Computed values

r²SCAN run on Fe3GaSi2 (P212121) finished: cell volume per atom = 12 A^3/atom
r2SCAN+rVV10 run on RbNa2P (Fm-3m, #225) finished: cell volume per atom = 24 A^3/atom
r2SCAN+rVV10 run on SbAsS3 (Pnma) finished: cell volume per atom = 23 A^3/atom
r²SCAN run on ordered In0.125Ga0.875N (Cm, #8) finished: cell volume per atom = 12 A^3/atom
r2SCAN+rVV10 run on TlBiTe2 (R-3m) finished: cell volume per atom = 35 A^3/atom
r²SCAN run on SrCaPt8B2 (P6/mmm, #191) finished: cell volume per atom = 16 A^3/atom
r²SCAN run on Mn2Rh (I4/mmm, #139) finished: cell volume per atom = 14 A^3/atom
r²SCAN run on ScTi2N (Cmmm, #65) finished: cell volume per atom = 15 A^3/atom
r²SCAN run on Sc4Fe4Ge7 (I4/mmm, #139) finished: cell volume per atom = 16 A^3/atom
HSE run on alpha-ZnP2 finished: cell volume per atom = 20 A^3/atom [expt.: volume 19.82 Å³/atom (diffraction)]
r²SCAN run on TiMn6Al5 (Immm, #71) finished: cell volume per atom = 13 A^3/atom
r2SCAN+rVV10 run on AgCdAlTe3 (Cc) finished: cell volume per atom = 32 A^3/atom
r²SCAN run on Li2RhGe (F-43m, #216) finished: cell volume per atom = 13 A^3/atom
r²SCAN run on Zr2VN3 (Immm, #71) finished: cell volume per atom = 11 A^3/atom
r2SCAN+U run on Gd2Mo3O12 (Pba2) finished: cell volume per atom = 17 A^3/atom [expt.: volume 17.03 Å³/atom (diffraction)]
r2SCAN+rVV10 run on Cs2PbO2 (P-1) finished: cell volume per atom = 28 A^3/atom
r2SCAN+rVV10 run on In2GeSe (I-42d, #122) finished: cell volume per atom = 29 A^3/atom
r²SCAN run on Mg3MoN4 (I-42m) finished: cell volume per atom = 13 A^3/atom
r²SCAN run on Ruddlesden-Popper Ba2SnO4 (I4/mmm, #139) finished: cell volume per atom = 16 A^3/atom [expt.: volume 16.17 Å³/atom (diffraction)]
r2SCAN+U run on SrV4O10 (P-1, #2) finished: cell volume per atom = 13 A^3/atom
r2SCAN+rVV10 run on BeGeAsP (Cc, #9) finished: cell volume per atom = 18 A^3/atom
r²SCAN run on Na2MgBr4 (Cmmm, #65) finished: cell volume per atom = 29 A^3/atom
r2SCAN+U+rVV10 run on CaMo2O4 (Fd-3m, #227) finished: cell volume per atom = 14 A^3/atom
r²SCAN run on La2Co2O3Te2 (I4/mmm, #139) finished: cell volume per atom = 19 A^3/atom
r²SCAN run on Ag2HgGeSe2S2 (C2, #5) finished: cell volume per atom = 25 A^3/atom
r²SCAN run on CaCo2As2 (I4/mmm, #139) finished: cell volume per atom = 16 A^3/atom
r2SCANh run on double perovskite Ba2CoReO6 finished: cell volume per atom = 13 A^3/atom
r²SCAN run on spinel ZnIn2O4 finished: cell volume per atom = 13 A^3/atom
r²SCAN run on NdIr3Ga2 (P6/mmm, #191) finished: cell volume per atom = 17 A^3/atom
r²SCAN run on LiSiON (Pca21, #29) finished: cell volume per atom = 10 A^3/atom
r2SCAN+U run on La4CoO8 (Cmmm) finished: cell volume per atom = 14 A^3/atom
revTPSS run on Tc2FeAl3 (Pmmm, #47) finished: cell volume per atom = 13 A^3/atom